DFT results

Crystal, Symmetry, System, Theory, Remark, Result, observed
In2Al3Sb4As, R3m, -, PET-OMAD-S (machine-learned potential), -, lowest zone-center optical phonon frequency (negative if imaginary) 27.57 cm⁻¹, -
CdSnZn2Te4, I-4, uniaxial [001] strain of +0.75%, r²SCAN, -, volume 34.1 Å3/atom, -
Ca2MnO3, Immm, at the lattice parameters of Ca2CuO3, r²SCAN, without LO-TO splitting, highest optical phonon frequency at Γ 662 cm⁻¹, -
BaCa2SeO6, R-3, -, MACE-MPA-0+D3(BJ) (machine-learned potential), -, bulk modulus B 94 GPa, -
Sc2HfN3, I4/mmm, -, HSE, -, volume 11.3 Å3/atom, -
Li2TiN2, P-3m1, "+2.4% uniaxial strain along [1-100], other dimensions held", r²SCAN, without LO-TO splitting, highest optical phonon frequency at Γ 683 cm⁻¹, -
Al3BP3Sb, Amm2, -, PET-OMat-S (machine-learned potential), -, bulk modulus B 82 GPa, -
IrRhZnAl, F-43m, -0.8% biaxial strain in the (110) plane, SevenNet-l3i5 (machine-learned potential), -, volume 13.7 Å3/atom, -
orthorhombic GeS, Pnma, -, rVV10, -, volume 22.2 Å3/atom, volume 20.54 Å³/atom (diffraction)
Ga3Al2P3Sb2, R3m, -, PET-OMAD-S (machine-learned potential), -, volume 23.4 Å3/atom, -
Sc2InAl2N5, C2/m, -, GGA-PBEsol, -, lowest zone-center optical phonon frequency (negative if imaginary) 160.7 cm⁻¹; mean clamped-ion dielectric constant 7.871; average lattice thermal conductivity at 300 K 7.637 W m-1 K-1; average lattice thermal conductivity of the isotopically pure crystal at 300 K 7.640 W m-1 K-1; long-wavelength refractive index n_∞ averaged over polarisation directions 2.805, -
Fe3PtNi2, Cmmm, -, r²SCAN, -, average DOS within approximately ±0.2 eV of the Fermi level 0.590 states/eV per atom; spin polarization near the Fermi level -52.23 %; largest local magnetic moment (spin contribution) 3.109 μB, -
CdPSeO2, C2/m, -, HSE06+D3, -, average O-site bond length (first coordination sphere) 1.527 Å, -
Ca4PCl5, C2/m, uniaxial [100] strain of -2%, r²SCAN, -, calculated bandgap energy 2.29 eV, -
BeZn3Te4, P3m1, -, GGA-PBEsol, -, volume 26.4 Å3/atom, -
Ba4MgTe5, R-3m, -, HSE, -, bulk modulus B 33 GPa, -
BaCu4As2, Cmmm, -, OFR2, -, average DOS within approximately ±0.2 eV of the Fermi level 0.388 states/eV per atom, -
NbTi2C2N, Amm2, -, r²SCAN, -, calculated bandgap energy 0.00 eV, -
Li3AsO4, I-42m, -, GAM, -, ε(0) 6.0, -
KNaCa2Cl2Br4, Amm2, -, HSE, -, formation enthalpy -2.19 eV per atom, -
SrCaZnTeO6, Cm, -, GGA-PBEsol, -, calculated bandgap energy 1.96 eV, -
Ti3Co, Immm, "[100], [001] shear strain component = +3%", r²SCAN, -, average nearest-neighbor distance 2.524 Å; shortest Ti–neighbor distance in the first coordination shell 2.476 Å; distance from Ti to its farthest first-shell neighbor 3.250 Å, -
LiTaRuSi, F-43m, -, PET-MAD-S 1.6+D3(BJ) (machine-learned potential), -, arithmetic mean of the Voigt and Reuss shear moduli 88.95 GPa; VRH-averaged elastic modulus E 231.4 GPa; c11 256.3 GPa; c12 162.3 GPa; c44 136.1 GPa; Voigt-Reuss-Hill Poisson ratio ν_VRH 0.301, -
Si3C, Pmn2_1, under biaxial strain of -1% in the (100) plane, AM05, -, volume 14.4 Å3/atom, -